AgCuSn2 (space group P-6m2)
functional: PET-OMat-S (machine-learned potential)
remark: without LO-TO splitting
top zone-centre optical mode: 200 cm⁻¹

GaInSc$_2$Se$_6$ (space group R3, #146)
functional: SevenNet-l3i5 (machine-learned potential)
remark: without LO-TO splitting
top zone-centre optical mode: 234 cm⁻¹

Sn$_2$Cd$_2$S$_2$TeSe (space group Pmm2, #25)
functional: MACE-MPA-0 (machine-learned potential)
remark: without LO-TO splitting
top zone-centre optical mode: 221 cm⁻¹

hexagonal CdTe (space group P6$_3$mc, #186)
functional: SevenNet-l3i5 (machine-learned potential)
remark: without LO-TO splitting
top zone-centre optical mode: 133 cm⁻¹
lab value: CdTe (F-43m): highest zone-centre phonon = 141 cm⁻¹ (Raman scattering)

MgCuP (space group Pnma)
functional: DFT (PBEsol)
remark: without LO-TO splitting
top zone-centre optical mode: 337 cm⁻¹

Fe1 Ni1 Ru2 Si8 (space group R3m, rhombohedral)
functional: SevenNet-l3i5 (machine-learned potential)
remark: without LO-TO splitting
top zone-centre optical mode: 409 cm⁻¹

Gd2O2Te (space group I4/mmm)
functional: SevenNet-l3i5+D3(BJ) (machine-learned potential)
remark: without LO-TO splitting
top zone-centre optical mode: 486 cm⁻¹

CaRuO2S (space group P4/mmm)
functional: MACE-MPA-0 (machine-learned potential)
remark: without LO-TO splitting
top zone-centre optical mode: 634 cm⁻¹

rock-salt InN (space group Fm-3m)
functional: DFT-LDA
remark: without LO-TO splitting
top zone-centre optical mode: 289 cm⁻¹
lab value: InN (F-43m): highest zone-centre phonon = 457 cm⁻¹ (film, Raman scattering)

ordered Sc$_{0.5}$In$_{0.5}$N (space group Cm, #8)
functional: MACE-MPA-0 (machine-learned potential)
remark: without LO-TO splitting
top zone-centre optical mode: 547 cm⁻¹

alpha-PbO (space group P4/nmm, #129), -1.5% biaxial strain in the (001) plane
functional: DFT-LDA
remark: without LO-TO splitting
top zone-centre optical mode: 457 cm⁻¹

zinc-blende InSb (space group F$\bar{4}$3m, #216), at 4 GPa
functional: DFT (PBE)
remark: without LO-TO splitting
top zone-centre optical mode: 184 cm⁻¹
lab value: InSb (zincblende, F-43m) at ambient pressure: highest zone-centre phonon = 179.6 cm⁻¹ (300 K, polarized micro-Raman)

ordered SnSe$_{0.25}$Te$_{0.75}$ (space group P4/mmm, #123), -3% biaxial strain in the (001) plane
functional: DFT (PBEsol)
remark: without LO-TO splitting
top zone-centre optical mode: 121 cm⁻¹

rock-salt SrSe (space group Fm-3m)
functional: r2SCAN meta-GGA
remark: without LO-TO splitting
top zone-centre optical mode: 136 cm⁻¹
lab value: zone-centre TO phonon = 141 cm⁻¹

AlYN$_2$ (space group Pm, #6)
functional: PET-OMat-S (machine-learned potential)
remark: without LO-TO splitting
top zone-centre optical mode: 676 cm⁻¹

m-HfO$_2$
functional: DFT (PBEsol)
remark: without LO-TO splitting
top zone-centre optical mode: 768 cm⁻¹
lab value: highest zone-centre phonon = 773 cm⁻¹ (Raman scattering)

SiC (space group P-6m2), +3.6% biaxial strain in the (0001) plane
functional: GFN1-xTB (tight binding)
remark: without LO-TO splitting
top zone-centre optical mode: 711 cm⁻¹
lab value: unstrained SiC (3-layer polytype, F-43m): highest zone-centre phonon = 795 cm⁻¹ (Raman)

Al$_3$P$_2$As (space group Pmm2, #25), +2.4% shear strain between [001] and [100]
functional: DFT (PBE)
remark: without LO-TO splitting
top zone-centre optical mode: 439 cm⁻¹

AlScO$_3$ (space group R3c, #161), at 2 GPa
functional: MACE-MPA-0 (machine-learned potential)
remark: without LO-TO splitting
top zone-centre optical mode: 705 cm⁻¹

CsCl-type RhY
functional: optB86b-vdW
remark: without LO-TO splitting
top zone-centre optical mode: 147 cm⁻¹

ordered Si$_{0.5}$Ge$_{0.25}$Sn$_{0.25}$ (space group Pm, #6), +3% biaxial strain in the (010) plane
functional: r2SCAN meta-GGA
remark: without LO-TO splitting
top zone-centre optical mode: 426 cm⁻¹

Li$_3$Sb (space group P4/mmm, #123)
functional: DFT (PBEsol)
remark: without LO-TO splitting
top zone-centre optical mode: 373 cm⁻¹

BP, sheet
functional: DFT-LDA
remark: without LO-TO splitting
top zone-centre optical mode: 985 cm⁻¹

Au$_2$LiP$_2$ (space group I4/mmm, #139)
functional: PET-OMAD-S (machine-learned potential)
remark: without LO-TO splitting
top zone-centre optical mode: 501 cm⁻¹

IrCo2 (space group P-3m1)
functional: MACE-MPA-0 (machine-learned potential)
remark: not the ground state; without LO-TO splitting
top zone-centre optical mode: 236 cm⁻¹

alpha-GeTe, at 1.5 GPa
functional: DFT-LDA
remark: without LO-TO splitting
top zone-centre optical mode: 134 cm⁻¹
lab value: GeTe (rhombohedral ferroelectric, R3m) at ambient pressure: highest zone-centre phonon = 127 cm⁻¹ (Raman scattering)

Ti$_2$ZrN$_3$ (space group I4/mmm, #139), +2% biaxial strain in the (001) plane
functional: DFT (PBEsol)
remark: without LO-TO splitting
top zone-centre optical mode: 621 cm⁻¹

TaSi$_5$C$_6$ (space group P3m1, #156)
functional: PET-OMat-S (machine-learned potential)
remark: without LO-TO splitting
top zone-centre optical mode: 857 cm⁻¹

TiSiO$_4$ (space group F$\bar{4}$3m, #216), started as F-43m
functional: rigid-ion Morse (force field)
remark: without LO-TO splitting
top zone-centre optical mode: 1057 cm⁻¹

VN (space group Fm$\bar{3}$m, #225), at 9 GPa
functional: PET-OMat-S (machine-learned potential)
remark: without LO-TO splitting
top zone-centre optical mode: 384 cm⁻¹

ordered LiI$_{0.5}$Br$_{0.5}$ (space group P4/mmm, #123)
functional: LAK
remark: doubtful; without LO-TO splitting
top zone-centre optical mode: 245 cm⁻¹

WMoTe4 (space group P-6m2), +1% biaxial strain in the (0001) plane
functional: rev-vdW-DF2
remark: without LO-TO splitting
top zone-centre optical mode: 281 cm⁻¹